First-principles data

When Ba2IrO6Zn [Fm-3m, #225] is calculated with PBEsol, the atomic volume is 13.1 A^3/atom.
When antiperovskite HLi3Se ((111) biaxial strain, ε = +1%) is calculated with r2SCAN, the atomic volume is 12.3 A^3/atom.
When BaO4Pd2 [P21/m, #11] is calculated with HSE06, the atomic volume is 14.5 A^3/atom.
We ran HSE06 on BiIn2Pd4SbZr4 [I-4, #82] ((001) biaxial strain, ε = +1.5%) and found that its atomic volume is 21.9 A^3/atom.
We ran PET-OMat-S (machine-learned potential) on scheelite-type CaMoO4 [I41/a, #88] (external pressure of 4 GPa) and found that its atomic volume is 12.8 A^3/atom. In the lab, CaMoO4 (I41/a) at ambient pressure shows a volume of 12.99 Å³/atom (298 K, diffraction).
We ran r2SCAN on AlAs4GaIn3P [C2, #5] ((100) biaxial strain, ε = -4.5%) and found that its atomic volume is 24.3 A^3/atom.
We ran HSE06 on CCuNS [P63mc, #186] and found that its atomic volume is 17.9 A^3/atom. When CCuNS (Pbca) is measured, the volume is 16.53 Å³/atom (diffraction).
We ran rVV10 on C9H11ClN2O [P-1, #2] (external pressure of 1.5 GPa) and found that its atomic volume is 9.0 A^3/atom. Experiment gives C9H11ClN2O (P-1) at ambient pressure a volume of 10.41 Å³/atom (293 K, diffraction).
When C3Ta3W2Zr [P3m1, #156] is calculated with MACE-MPA-0 (machine-learned potential), the atomic volume is 13.7 A^3/atom.
When GaPdS8W4 [F-43m, #216] is calculated with GFN1-xTB (tight binding), the atomic volume is 19.1 A^3/atom.
We ran HISS+SOC on NO2PbTa [P4mm, #99] and found that its atomic volume is 13.5 A^3/atom.
We ran r2SCAN on LaSc2Si4 [Immm] (-1.5% biaxial strain in the (001) plane) and found that its atomic volume is 19.2 A^3/atom.
We ran PBEsol on Al7Cu2Pt5 [Cmmm, #65] ((001) biaxial strain, ε = -2.4%) and found that its atomic volume is 13.7 A^3/atom.
We ran HSE06 on Au3W [Pmmn, #59] (+0.75% uniaxial deformation along [010]) and found that its atomic volume is 16.8 A^3/atom.
When Cd2SSnTe2 [C2/m, #12] is calculated with PBEsol, the atomic volume is 25.9 A^3/atom.
We ran MACE-MPA-0 (machine-learned potential) on Ag2GaInSr12 [Cmmm, #65] and found that its atomic volume is 42.7 A^3/atom.